Computed values

1. orthorhombic ScZr2Ge3 in Cmcm: DFT-r2SCAN magnetic moment 0.00 μB/atom
2. rhombohedral Cs6OTe in R-3m: r2SCAN+rVV10 (remark: the magnetic order is undecided) largest atomic moment 0.01 μB, magnetisation 0.02 T, size of the spin polarisation at Fermi level 14 %
3. tetragonal MnRh5Al2 in P4/mmm: DFT-r2SCAN calculated band gap 0.00 eV
4. rhombohedral Ca2Pt3Ga in R-3m: DFT-r2SCAN shear modulus 53 GPa, Young's modulus 139 GPa
5. monoclinic WAl3(001) surface in C2/m, slab: large: DFT-r2SCAN adsorption energy of CO by r2SCAN -0.84 eV
6. hexagonal BaPtAl in P-6m2: DFT-r2SCAN density 7.23 g/cm³, energy above competing phases 121 meV/atom, cohesive energy 4.57 eV/atom, states at Fermi level 1.03 per eV per atom
7. hexagonal LaTiGe3(10-12) surface in P63/mmc: DFT-r2SCAN work function 3.91 eV
8. monoclinic AlMo(PO4)3 in P21/c: DFT-r2SCAN bulk modulus 66 GPa
9. monoclinic TiO2 in C2/m: DFT-r2SCAN formation energy -3.28 eV/atom [measured: TiO2 (rutile, P42/mnm): formation enthalpy -944 kJ/mol (298 K)]
10. SiC in Cmc21: r2SCAN, averaged at 300 K, over all directions mean hole mass 0.77 mₑ [measured: SiC (α, P63mc): hole mass 1 m_e (weighted average)]
11. monoclinic Ti5Fe2Ru8Sn2Si3 in C2/m: r2SCAN+rVV10 mean linear thermal expansion at 300 K in the full quasi-harmonic approximation by r2SCAN 6.9 10⁻⁶/K, share of the positive part of the expansion at 300 K that modes with a negative Grüneisen parameter cancel, by r2SCAN 0.00 %
12. hexagonal ScRhTe in P63mc: DFT-r2SCAN volume 20.5 Å³/atom
13. C40 TaSi2 in P6222, (11-21) surface, slab: large: RPBE adsorption energy of H by RPBE -0.19 eV
14. orthorhombic Mg2Ta2Mo3N8 in Cmcm: DFT-r2SCAN calculated band gap 0.00 eV
15. tetragonal Ti3Ni in P42/nbc: DFT-r2SCAN magnetic moment 0.00 μB/atom
16. hexagonal LaAl3C3 in P63/mmc: DFT-r2SCAN bulk modulus 151 GPa
17. half-Heusler MgCuBi: DFT-r2SCAN (remark: with spin-orbit coupling) energy above competing phases 43 meV/atom
18. rhombohedral Gd2VO2Se2(10-17) surface in R-3m: DFT-r2SCAN (remark: perhaps lowered by a distortion) surface energy 0.87 J/m2
19. Li7Co8AuC32O32 in R3m: DFT-r2SCAN magnetic moment 0.00 μB/atom
20. triclinic Na12V4O15(O2) in P1: DFT-r2SCAN formation energy -2.25 eV/atom
21. W6B4N13 in P-6: DFT-r2SCAN formation energy -0.60 eV/atom
22. monoclinic Li4Sr3Si2N6 in Cm: PBEsol ΔSCF, scaled to measurement estimated energy of Ce³⁺'s lowest 4f-5d absorption 1.90 eV
23. monoclinic CuSiO3 in C2/m: r2SCAN+U+rVV10 formation energy -2.11 eV/atom
24. monoclinic Zr6N5 in C2/m, Cu at infinite dilution: DFT-r2SCAN heat of solution of Cu 1.67 eV, heat of solution of Cu at saturation 2.08 eV, change of volume by one atom of Cu 11.5 Å³, excess of the heat at saturation over that from the element 0.41 eV
25. cubic ZnSc2O4 in Fd-3m: r2SCANh calculated band gap 4.62 eV
26. hexagonal Co27Ag20Ge25Si in P-62m: DFT-r2SCAN formation energy -0.01 eV/atom
27. VNiB3 in Pmma: DFT-r2SCAN formation energy -0.57 eV/atom
28. orthorhombic PdGe7V8O32 in Fmm2: r2SCAN+U bulk modulus 257 GPa
29. rhombohedral Cs3Al2H3F6 in R-3c: G0W0@r2SCAN calculated band gap by G0W0 8.74 eV
30. PbCu2TiS4 in P3121: DFT-HSE06 formation energy -0.78 eV/atom
31. hexagonal LiPtBi(10-10) surface in P63/mmc: r2SCAN+rVV10 surface energy 0.81 J/m2
32. orthorhombic Pt3Si: DFT-r2SCAN formation energy -0.53 eV/atom [measured: Pt3Si (phase not stated): formation enthalpy -211 kJ/mol (298 K)]